1. Mn$_{2}$PBr (#156): rVV10 volume 22.4 Å³/atom
2. TaV$_{2}$ Laves phase (#227): MACE-MPA-0 (machine-learned potential) volume 15.1 Å³/atom; vs experiment: volume = 15.29 Å³/atom (diffraction)
3. β-SnS (#63), -0.5% equibiaxial strain in (100): MACE-MPA-0+D3(BJ) (machine-learned potential) volume 23.6 Å³/atom; vs experiment: unstrained SnS (Pnma): volume = 24.19 Å³/atom (diffraction)
4. MoW$_{2}$O$_{9}$ (#65), +3% [001] uniaxial strain: PBE volume 15.7 Å³/atom
5. cristobalite-type BPO4 (I-4), +1.6% biaxial strain in the (001) plane: PBEsol+D3(BJ) volume 10.6 Å³/atom; vs experiment: unstrained BPO4 (I-4): volume = 10.38 Å³/atom (diffraction)
6. HfZrSi$_{2}$O$_{8}$ (#119): PBE volume 11.0 Å³/atom
7. ZrSi$_{2}$O$_{6}$ (#21), pressure: 1.5 GPa: r²SCAN volume 16.8 Å³/atom
8. rhombohedral Ba$_{2}$BiSbO$_{6}$, -1.6% equibiaxial strain in (10$\bar{1}$0): MACE-MPA-0 (machine-learned potential) volume 16.0 Å³/atom; vs experiment: unstrained Ba2BiSbO6 (R-3): volume = 15.66 Å³/atom (diffraction)
9. SrCaSn$_{2}$O$_{6}$ (#225), pressure: 7.5 GPa: revTPSS volume 12.9 Å³/atom
10. Co3NiSi8 (Pm-3m), at 8 GPa: SevenNet-0 (machine-learned potential) volume 12.4 Å³/atom
11. 6H-SiC: PW91 volume 10.6 Å³/atom; vs experiment: volume = 10.36 Å³/atom (6-layer polytype, diffraction)
12. HfNbN$_{2}$ (#123): LDA volume 10.7 Å³/atom
13. CoPd3 (Pm-3m): EAM (force field) volume 14.0 Å³/atom
14. Al$_{3}$As$_{2}$Sb (#156), -1% equibiaxial strain in (0001): r²SCAN volume 24.6 Å³/atom
15. SnGe$_{3}$Si$_{2}$N$_{8}$ (#6), -0.8% equibiaxial strain in (001): PBEsol volume 12.2 Å³/atom
16. VFeSb (F-43m): PBE volume 16.2 Å³/atom